Calculated properties

Formula, Space group, Case, observed, Functional, Remark, Result
SrTiO3, Amm2, -, SrTiO3 (Pm-3m): volume 11.91 Å³/atom (diffraction), PBE, -, volume 12 Å³/atom
half-Heusler TaFeSb, -, -, -, WC, -, elastic constant C44 80.35 GPa; Poisson's ratio (Hill average) 0.288; longitudinal speed of sound in a polycrystal 5.234 km/s; transverse speed of sound in a polycrystal 2.857 km/s; elastic Debye temperature 368.4 K
GdN, Fm-3m, -, "GdN (Fm-3m): ordered moment 7 μB (film, 79.4 nm, for Gd, SQUID saturation magnetisation)", r2SCAN+D3(BJ), -, density of states within about 0.2 eV of the Fermi level 0.031 states/eV per atom; spin polarisation near the Fermi level 99.91 %; largest spin moment on one atom 6.791 μB
MnFeCo2Ni4 intermetallic, "Pmm2, #25", uniaxial strain ∥ [001]: +1%, -, rSCAN, -, net magnetic moment 1.5 μB/atom
rock-salt ZnS, "Fm-3m, #225", -, ZnS (P63mc): volume 19.81 Å³/atom (diffraction), PBEsol, -, volume 16 Å³/atom
cadmium zinc oxide (Cd2Zn3O5), "Immm, #71", at a pressure of 4 GPa, -, PBE, -, volume 12 Å³/atom
ScGaSi2O7, "C2, #5", -, -, MACE-MPA-0 (machine-learned potential), -, formation energy -2.9 eV/atom
ZrTiN2, R-3m, -, -, PBEsol, -, lattice constant a 3.108 Å; lattice constant c 15.16 Å; density 6.562 g/cm³; mean distance to the nearest neighbour 2.171 Å; shortest distance from Zr to its first shell of neighbours 2.246 Å; longest distance from Zr to its first shell of neighbours 2.246 Å
CuC2N2Se2, -, sheet, -, LDA, -, mean distance to the nearest neighbour 1.439 Å; height between the outermost atoms 3.501 Å; lattice constant b 5.543 Å; mean distance from the Se site to its first shell of neighbours 1.770 Å
Ta2Si2CGe3, "Cmm2, #35", -, -, LDA, -, formation energy 0.2 eV/atom
Al10P8SbAs, Pm, on the lattice of Ga10P8SbAs, -, LDA, -, calculated band gap 0.4 eV
zirconium vanadium tungsten sulfide (Zr2VWS8), -, sheet, -, PBEsol, not the ground state; doubtful, net magnetic moment 0.1 μB/atom
gallium aluminum phosphide (GaAl2P3), "Cc, #9", -, -, PBE+D3(BJ), -, calculated band gap 1.6 eV
Y2Ga2AlInN6, "P1, #1", -, -, SCAN, -, mean electron effective mass 0.38 m_e
GeSiO4, "Fmmm, #69", at a pressure of 6 GPa, -, MACE-MPA-0 (machine-learned potential), -, volume 19 Å³/atom
SrPb3 intermetallic, "Pm-3m, #221", "biaxial ε∥ = +3%, (111) plane", "unstrained SrPb3 (Pm-3m): band gap 0 eV (a metal, no gap)", SCAN, -, calculated band gap 0.0 eV
lithium zinc antimonide (LiZnSb), "P63mc, #186", uniaxial strain ∥ [010]: -2.4%, -, LDA, -, mean electron effective mass 0.33 m_e
SiGe, "P-6m2, #187", -, -, r2SCAN, -, bulk modulus 85 GPa
Ga5AlP5As, "Cm, #8", at a pressure of 1.5 GPa, -, PBE, doubtful, mean electron effective mass 0.24 m_e
strontium calcium hafnium oxide (SrCaHf2O6), "Imm2, #44", -, -, HSE06@PBE, -, calculated band gap 6.0 eV
barium calcium palladium phosphide (BaCaPd4P4), "I4/mmm, #139", -, -, PET-OMAD-S (machine-learned potential), -, shear modulus (Hill average) 45.18 GPa; Young's modulus (Hill average) 118.8 GPa; elastic constant C11 175.2 GPa; elastic constant C12 77.30 GPa; elastic constant C13 64.02 GPa; elastic constant C33 204.1 GPa
TaMoO4, -, sheet, -, PBEsol, -, lattice constant a 2.878 Å; lattice constant b 4.995 Å; mean distance to the nearest neighbour 2.038 Å; height between the outermost atoms 2.383 Å; shortest distance from O to its first shell of neighbours 2.036 Å; longest distance from O to its first shell of neighbours 2.064 Å
GeSnSSe3, -, "sheet, lattice fixed to that of TiSnSSe3", -, HSEsol, "doubtful: the step to a band edge, which was taken from another method's bands, may not hold here", calculated band gap 0.5 eV
PbSi7C8, P3m1, at 20 GPa, -, PBEsol, without LO-TO splitting, highest zone-center phonon frequency 1018 cm-1